Calculated properties

| compound | space group | system | functional | remark | result | observed |
|---|---|---|---|---|---|---|
| Sc2TaNbGe2 | - | (001) film, about 15 Å thick | GGA-PBEsol | - | lattice constant a 3.882 Å; mean distance to the nearest neighbour 2.766 Å; height between the outermost atoms 12.28 Å | - |
| Ni<sub>3</sub>RhFe<sub>4</sub> | Pmma | - | r²SCAN | - | lattice constant a 8.383 Å; lattice constant b 5.186 Å; lattice constant c 4.349 Å | - |
| VMoS<sub>3</sub>Te | P-6m2 | W<sub>Mo</sub> (next to 6 S), substitution level 1/6 | r2SCAN+D3(BJ) | - | lattice constant a 3.254 Å; lattice constant c 25.27 Å; mean distance from the doped site to its 6 nearest neighbours 2.415 Å; change in volume per atom 0.050 % | - |
| SnCdPSb | I2<sub>1</sub>2<sub>1</sub>2<sub>1</sub> | Bi<sub>Sn</sub>, substitution level 1/8 | r²SCAN | - | lattice constant a 6.198 Å; lattice constant b 6.307 Å; lattice constant c 12.41 Å; mean distance from the doped site to its 4 nearest neighbours 2.840 Å; change in volume per atom 1.268 % | - |
| CdTe | - | Sn<sub>Cd</sub>, substitution level 1/16 | r²SCAN | - | lattice constant a 6.599 Å; mean distance from the doped site to its 4 nearest neighbours 3.061 Å; change in volume per atom 1.921 % | - |
| RhRb<sub>3</sub>H<sub>6</sub> | Fm-3m | Sr<sub>Rb</sub> (6-fold site), substitution level 1/12 | r²SCAN | - | lattice constant a 8.649 Å; mean distance from the doped site to its 6 nearest neighbours 2.600 Å; change in volume per atom -1.597 % | - |
| filled skutterudite Fe<sub>4</sub>CaSb<sub>12</sub> | - | Pb<sub>Sb</sub>, substitution level 1/24 | GGA-PBEsol | - | lattice constant a 9.085 Å; mean distance from the doped site to its 2 nearest neighbours 2.596 Å; change in volume per atom 0.701 % | - |
| LaCN2F | Cmcm | - | HSE | - | lattice constant a 3.867 Å; lattice constant b 8.766 Å; lattice constant c 7.823 Å | - |
| CoThSb | F-43m | Rh<sub>Co</sub>, substitution level 1/8 | r²SCAN | - | lattice constant a 6.528 Å; mean distance from the doped site to its 8 nearest neighbours 2.869 Å; change in volume per atom 1.273 % | - |
| Ca<sub>5</sub>SrTe<sub>6</sub> | C2/m | - | r²SCAN | - | lattice constant a 7.884 Å; lattice constant b 13.66 Å; lattice constant c 7.884 Å | - |
| GeSb<sub>2</sub>Te<sub>4</sub> | R3m | Li<sub>Ge</sub>, substitution level 1/4 | r2SCAN+rVV10 | - | lattice constant a 4.215 Å; lattice constant c 42.52 Å; mean distance from the doped site to its 3 nearest neighbours 2.785 Å; change in volume per atom -1.215 % | - |
| AlGa<sub>3</sub>NP<sub>3</sub> | Pmm2 | In<sub>Ga</sub> (site 3 of 3), substitution level 1/12 | r²SCAN | - | lattice constant a 3.724 Å; lattice constant b 3.727 Å; lattice constant c 10.42 Å; mean distance from the doped site to its 4 nearest neighbours 2.472 Å; change in volume per atom 1.607 % | - |
| PbSn5Te6 | C2/m | I substituting for Te (site 1 of 2), 1 in 18 | r²SCAN | doubtful: the cells may differ in a second way, such as a distortion that only some of them made, so their differences needn't come from the stated change | lattice constant a 7.771 Å; lattice constant b 13.62 Å; lattice constant c 8.190 Å; mean distance from the doped site to its 6 nearest neighbours 3.412 Å; change in volume per atom 3.359 % | - |
| Hf<sub>4</sub>SeS | P-6m2 | Mo<sub>Hf</sub> (3-fold site), substitution level 1/16 | r²SCAN | - | lattice constant a 3.389 Å; lattice constant c 11.94 Å; mean distance from the doped site to its 3 nearest neighbours 2.514 Å; change in volume per atom -1.580 % | - |
| CuPt | Pmc2<sub>1</sub> | - | r²SCAN | - | lattice constant a 3.781 Å; lattice constant b 8.039 Å; lattice constant c 5.340 Å | - |
| Bi<sub>2</sub>Ni<sub>3</sub>Se<sub>2</sub> | I2<sub>1</sub>3 | - | r²SCAN | - | lattice constant a 8.155 Å | - |
| ZrHfCS | P-6m2 | Se<sub>S</sub> (next to 6 Hf), substitution level 1/8 | r²SCAN | - | lattice constant a 3.411 Å; lattice constant c 12.16 Å; mean distance from the doped site to its 6 nearest neighbours 2.716 Å; change in volume per atom 0.851 % | - |
| Ni<sub>3</sub>Sb | Pm-3n | Pb<sub>Sb</sub>, substitution level 1/8 | r²SCAN | - | lattice constant a 4.692 Å; mean distance from the doped site to its 12 nearest neighbours 2.699 Å; change in volume per atom 0.914 % | - |
| Zn<sub>2</sub>AgSc | F-43m | Pd<sub>Ag</sub>, substitution level 1/8 | r²SCAN | - | lattice constant a 6.413 Å; mean distance from the doped site to its 8 nearest neighbours 2.738 Å; change in volume per atom -0.563 % | - |
| cubic SnTe | - | - | GGA-PBEsol | - | lattice constant a 6.290 Å | a = 6.314 Å |
| HfTi6Sn4 | R-3m | - | r²SCAN | - | lattice constant a 5.693 Å; lattice constant c 22.48 Å | - |
| Zr<sub>8</sub>CO<sub>3</sub> | C2/m | - | r²SCAN | - | lattice constant a 10.48 Å; lattice constant b 6.585 Å; lattice constant c 7.737 Å | - |
| TiO2-II | Pbcn | - | GGA-PBEsol | - | lattice constant a 4.538 Å; lattice constant b 5.495 Å; lattice constant c 4.879 Å | a = 4.531, b = 5.501, c = 4.906 Å (powder, on the paper's own axes) |
| SnPb<sub>2</sub>MgSe<sub>4</sub> | P-1 | - | HSE | - | lattice constant a 4.209 Å; lattice constant b 7.337 Å; lattice constant c 7.337 Å | - |
| CaBi2O6 | P-31m | Y substituting for Ca, 1 in 6 | r²SCAN | - | lattice constant a 5.558 Å; lattice constant c 4.949 Å; mean distance from the doped site to its 6 nearest neighbours 2.331 Å; change in volume per atom -0.139 % | - |
| Ni<sub>4</sub>Nb<sub>5</sub>P<sub>4</sub> | P-1 | - | r²SCAN | - | lattice constant a 3.511 Å; lattice constant b 7.237 Å; lattice constant c 7.237 Å | - |
| GaIn<sub>3</sub>Se<sub>2</sub>S<sub>2</sub> | Cm | I<sub>Se</sub> (next to 1 Ga and 2 In), substitution level 1/6 | r2SCAN+D3(BJ) | - | lattice constant a 11.65 Å; lattice constant b 3.975 Å; lattice constant c 9.099 Å; mean distance from the doped site to its 3 nearest neighbours 2.990 Å; change in volume per atom -0.150 % | - |
| CuBC<sub>4</sub>N<sub>4</sub> | P-43m | Nb<sub>Cu</sub>, substitution level 1/4 | HSE | - | lattice constant a 5.463 Å; mean distance from the doped site to its 4 nearest neighbours 2.041 Å; change in volume per atom 1.427 % | - |
| fergusonite NbLaO<sub>4</sub> | C2/c | Sb<sub>Nb</sub>, substitution level 1/4 | GGA-PBEsol | doubtful: the cell's symmetry or starting geometry may have kept it from a lower structure | lattice constant a 7.584 Å; lattice constant b 11.51 Å; lattice constant c 5.364 Å; mean distance from the doped site to its 4 nearest neighbours 1.899 Å | - |
| ferroelectric RDP (RbH<sub>2</sub>PO<sub>4</sub>) | - | - | r²SCAN | - | lattice constant a 10.73 Å; lattice constant b 10.89 Å; lattice constant c 7.284 Å | a = 10.672, b = 10.8, c = 7.242 Å (diffraction, on the paper's own axes) |
| NbPdSi | Pnma | - | r²SCAN | - | lattice constant a 6.464 Å; lattice constant b 3.751 Å; lattice constant c 7.452 Å | a = 6.43, b = 3.767, c = 7.444 Å (Guinier powder X-ray diffraction, on the paper's own axes) |
| Al5As2Sb3 | R3m | - | HSE | - | lattice constant a 4.227 Å; lattice constant c 51.80 Å; density 4.041 g/cm³; mean distance to the nearest neighbour 2.553 Å; shortest distance between two atoms 2.467 Å | - |